When Au2AgSn (P-6m2) is calculated with DFT-PBEsol, the lowest optical phonon at the zone centre (negative if imaginary) is 77.61 cm⁻¹. When YTl (Pm-3m) (at the lattice parameters of MgTl) is calculated with PET-OMAD-S (machine-learned potential), the bulk modulus is 92 GPa. We ran DFT-PBE on antifluorite Mg2Ge (Fm-3m) and found that its volume is 22.0 Å³/atom. We ran DFT-PBEsol on TaMo3 (Cmmm) and found that its volume is 15.9 Å³/atom. When LuOF (R-3m) is calculated with DFT-PBEsol, the density is 9.424 g/cm³, the mean distance to the nearest neighbour is 2.269 Å, the lattice constant a is 3.716 Å, the lattice constant c is 18.56 Å and the mean distance from the Lu site to its 8 nearest neighbours is 2.300 Å. Experimentally, LuOF (R-3m) has a = 3.718, c = 18.52 Å (rhombohedral, hexagonal axes). When NbRuGa2 (I-4m2) is calculated with DFT-PBEsol, the density is 9.301 g/cm³, the mean distance to the nearest neighbour is 2.737 Å, the lattice constant a is 3.871 Å, the lattice constant c is 7.947 Å and the mean distance from the Ga site to its 12 nearest neighbours is 2.761 Å. We ran PET-OMAD-S (machine-learned potential) on AuGaO2 (R-3m) (remark: without LO-TO splitting) and found that its top optical phonon is 642 cm-1. We ran DFT-PBEsol on ordered In0.5Al0.5P (P-4m2) (under biaxial strain of +0.8% in the (100) plane) and found that its Poisson's ratio (Hill average) is 0.278, its longitudinal speed of sound in a polycrystal is 5.799 km/s, its transverse speed of sound in a polycrystal is 3.216 km/s and its elastic Debye temperature is 375.1 K. We ran DFT (r2SCAN) on CsCl-type rhodium aluminide and found that its energy of formation is -1.17 eV/atom. Measurements on it find a formation enthalpy of -1.102 eV/atom (powder, direct synthesis calorimetry). When VTaNbC3 (I4mm) is calculated with DFT-PBE, the energy of formation is -0.55 eV/atom. When ordered Sc0.5Al0.5N (P4/mmm) is calculated with GW (G₀W₀@PBE), the calculated band gap is 1.74 eV. We ran GFN1-xTB (tight binding) on PtS (P42/mmc) (+1.5% uniaxial strain along [001]) (remark: doubtful: it relaxed to a cell whose proportions differ from the given one's by over 8%) and found that its volume is 18.6 Å³/atom. Measurements on unstrained PtS (P42/mmc) find a volume of 18.36 Å³/atom (diffraction). We ran MACE-MPA-0 (machine-learned potential) on NiIn2 (I4/mcm) (remark: without LO-TO splitting) and found that its top optical phonon is 190 cm-1. We ran DFT-PBEsol on Sr2InTaO6 (I4/m) (at the lattice parameters of Sr2GaTaO6) and found that its mean distance to the nearest neighbour is 2.058 Å and its mean distance from the In site to its 6 nearest neighbours is 2.069 Å. When ZnSe (zinc(II) selenide) (P63/mmc) is calculated with PW91, the volume is 19.4 Å³/atom. Experiment gives ZnSe (F-43m) a volume of 22.76 Å³/atom (diffraction). We ran PET-MAD-S 1.6 (machine-learned potential) on Ga2BAs3 (I-4m2) and found that its volume is 19.4 Å³/atom. When cubic strontium difluoride (under biaxial strain of -0.8% in the (001) plane) is calculated with DFT-PBEsol, the lowest optical phonon at the zone centre (negative if imaginary) is 222.0 cm⁻¹, the mean lattice thermal conductivity at 300 K is 9.760 W/(m K), the lattice thermal conductivity across the c axis at 300 K is 9.849 W/(m K), the lattice thermal conductivity along the c axis at 300 K is 9.583 W/(m K) and the mean lattice thermal conductivity at 300 K with a single isotope of each element is 9.776 W/(m K). Experiment gives unstrained SrF2 (Fm-3m) a thermal conductivity of 0.1 W/(cm K), a thermal conductivity of 10.5 W/(m K) (260 K) and a thermal conductivity of 8.5 W/(m K) (single crystal). We ran DFT-PBEsol on wurtzite beryllia (under biaxial strain of -1% in the (0001) plane) and found that its shear modulus (Hill average) is 157.5 GPa, its Young's modulus (Hill average) is 385.5 GPa, its elastic constant C11 is 464.9 GPa, its elastic constant C12 is 144.2 GPa and its elastic constant C13 is 94.67 GPa. In the lab, BeO (P63mc) shows a C13 of 88.5 GPa (at room temperature, on a single crystal). In the lab, unstrained BeO (P63mc) shows a Young's modulus of 400 GPa (ceramic, hot pressed). In the lab, unstrained BeO (bromellite, P63mc) shows a C12 of 126.5 GPa (single crystal). In the lab, unstrained BeO (wurtzite, P63mc) shows a shear modulus of 165.33 GPa (298 K, Hill average of single-crystal elastic constants, ultrasonic pulse) and a C11 of 460.6 GPa (298 K, ultrasonic). We ran DFT-PBEsol on Ca2ZnAs2 (I4/mmm) and found that its energy of formation is -0.80 eV/atom. We ran PET-MAD-S 1.6 (machine-learned potential) on Al2BAs3 (I-4m2) (-1.5% biaxial strain in the (110) plane, other dimensions held) and found that its energy relative to the unstrained cell is 5.713 meV/atom and its mean in-plane stress, positive in tension is -3.162 GPa. When zinc-blende BP (F-43m) (+1.5% biaxial strain in the (110) plane) is calculated with GFN1-xTB (tight binding), the calculated smallest direct gap is 2.899 eV. When BP (F-43m) is measured, the smallest direct gap is 4.25 eV (film, photo- and electroreflectance). We ran DFT-PBE on AgAuSn (I4/mmm) and found that its lowest optical phonon at the zone centre (negative if imaginary) is 35.76 cm⁻¹. We ran DFT-PBEsol on B2 CoAl (Pm-3m) (-1.6% biaxial strain in the (001) plane) and found that its volume is 11.1 Å³/atom. When ordered Rb0.5K0.5MgF3 (Fm-3m) is calculated with DFT-PBEsol, the birefringence (extraordinary less ordinary index) is 0.000. When cubic perovskite potassium tantalum oxide (under biaxial strain of +1.2% in the (001) plane) is calculated with DFT-PBEsol, the lowest optical phonon at the zone centre (negative if imaginary) is -116.9 cm⁻¹. When TiPtAl2 (P3m1) is calculated with DFT-PBEsol, the shear modulus (Hill average) is 53.13 GPa, the Young's modulus (Hill average) is 140.7 GPa, the elastic constant C11 is 195.7 GPa, the elastic constant C12 is 102.3 GPa, the elastic constant C13 is 87.13 GPa and the elastic constant C33 is 263.1 GPa. When ordered Mg0.75Cd0.25Te (P-43m) is calculated with DFT (r2SCAN), the mean electron mass is 0.19 m_e. When L12 NbRh3 is calculated with PBE+SOC, the volume is 14.8 Å³/atom. In the lab, NbRh3 (Pm-3m) shows a volume of 14.34 Å³/atom (diffraction). When B1 calcium monoselenide is calculated with DFT-PBEsol, the bulk modulus is 52 GPa. In experiments on it, the bulk modulus is 51 GPa. We ran DFT-PBEsol on rhombohedral aluminium carbide (R-3m) (under uniaxial strain of +1.6% in the [0001] direction) and found that its elastic constant C33 is 338.0 GPa, its elastic constant C44 is 101.6 GPa, its energy relative to the unstrained cell is 3.065 meV/atom, its uniaxial stress, positive in tension is 5.442 GPa, its Poisson's ratio (Hill average) is 0.213 and its longitudinal speed of sound in a polycrystal is 10.21 km/s. We ran DFT-PBEsol on B2 MgAu (Pm-3m) (under uniaxial strain of -0.8% in the [001] direction) and found that its density of states within about 0.2 eV of the Fermi level is 0.271 states/eV per atom, its mean Fermi velocity is 13.04 10⁵ m/s, its Drude plasma energy (mean over directions) is 8.821 eV, its Drude plasma energy (in the basal plane) is 8.833 eV, its Drude plasma energy (along c) is 8.798 eV and its resistivity times mean free path, ρλ (mean over directions) is 8.741 10⁻¹⁶ Ω m². We ran DFT (r2SCAN) on VMoC (P3m1) and found that its phonon-limited resistivity at 300 K is 12.6 μΩ cm.